Simulation summary

| crystal | space group | case | functional | calculated smallest direct gap [eV] | lab value |
|---|---|---|---|---|---|
| GaAlAs$_{2}$ (gallium aluminum arsenide) | P3m1 | +2.4% uniaxial strain along [0001] | revTPSS | 0.848 | - |
| hexagonal cadmium telluride | - | at 6 GPa | PBEsol | 1.018 | CdTe (P63mc): band gap = 1.47 eV (film, UV-Vis absorption) |
| lithium niobite (LiNbO$_{2}$) | - | at 16 GPa | PBEsol | 1.739 | - |
| InBPSb | R3m | -1.5% biaxial strain in the (0001) plane | HSE06@PBE | 1.522 | - |
| AlBNP | P3m1 | - | GW (G0W0@PBE) | 2.366 | - |
| fluorite-type strontium chloride | Fm-3m | at 1.5 GPa | optB88-vdW | 5.588 | SrCl2 (Fm-3m) at ambient pressure: band gap = 7.5 eV (Cl K and L2) |
| 3C-SiC | F-43m | - | HSE06 | 5.750 | smallest direct gap = 6.0 eV (3C, 298 K) |
| NaN3 | R-3m | started as R3m | HSEsol | 5.748 | - |
| SrAlGeH | P3m1 | - | HSE06@PBE | 1.773 | - |
| LiScO$_{2}$ (lithium scandate) | I4$_{1}$/amd | - | WC | 3.886 | - |
| InAl$_{2}$NAs$_{2}$ | I-4m2 | - | HSE06 | 0.332 | - |
| InP (indium phosphide) | - | - | HSE06 | 1.321 | band gap = 1.35 eV (cubic (-43m)) |
| Sr$_{2}$ZnN$_{2}$ (strontium zinc nitride) | I4/mmm | - | PBEsol | 0.769 | - |
| Tl$_{2}$SiF$_{6}$ (thallium hexafluorosilicate) | Fm-3m | - | HSE06@PBE | 6.018 | - |
| BN (boron nitride) | F-43m | -2% biaxial strain in the (111) plane | GLLB-SC | 10.91 | BN (hexagonal (layered), P63/mmc): smallest direct gap = 6.42 eV (film, 300 K, photocurrent excitation spectroscopy) |
| rutile-type magnesium hydride | - | +0.5% uniaxial strain along [110] | PBE0 | 6.501 | - |
| antiperovskite Ca$_{3}$NBi | - | - | MS2 | 0.433 | - |
| half-Heusler LiGaSi | - | - | MS2 | 1.676 | - |
| AlBN$_{2}$ | P3m1 | -0.75% uniaxial strain along [1-100] | PBE | 4.918 | - |
| zinc-blende CdS | F-43m | +1.2% biaxial strain in the (001) plane | HSE06 | 1.782 | unstrained CdS (zincblende, F-43m): band gap = 2.4 eV (300 K, direct) |
| rock-salt lithium bromide | Fm-3m | - | HSE06@PBE | 6.294 | band gap = 7.6 eV (NaCl structure) |
| SiGe | Pmma | - | HSE06 | 1.202 | - |
| double perovskite barium indium niobate | - | - | HSEsol | 5.131 | - |
| galena (PbS) | Fm-3m | - | r²SCAN+rVV10 | 0.579 | smallest direct gap = 0.41 eV (rocksalt, 300 K) |
| tetragonal platinum(II) sulfide | - | -1.5% uniaxial strain along [001] | LDA (VWN) | 0.474 | unstrained PtS (P42/mmc): optical gap = 0.8 eV (298 K) |
| Rb$_{2}$PtC$_{2}$ (rubidium platinum carbide) | P-3m1 | - | GW (G0W0@LDA) | 1.574 | - |
| half-Heusler lithium zinc phosphide | - | - | HSE06@PBE | 2.632 | - |
| SrGaGeH | P3m1 | - | PBEsol | 0.433 | - |
| rock-salt barium telluride | - | +0.75% uniaxial strain along [110] | LDA | 2.134 | - |
| ScAlN$_{2}$ (scandium aluminum nitride) | P-4m2 | - | r²SCAN | 3.377 | - |
| In$_{2}$AlN$_{3}$ (indium aluminum nitride) | P-3m1 | +3% shear strain between [0001] and [11-20] | HSE06@PBE | 2.258 | - |
| B2NP | P-4m2 | +1.5% uniaxial strain along [001] | GW (G0W0@LDA) | 1.679 | - |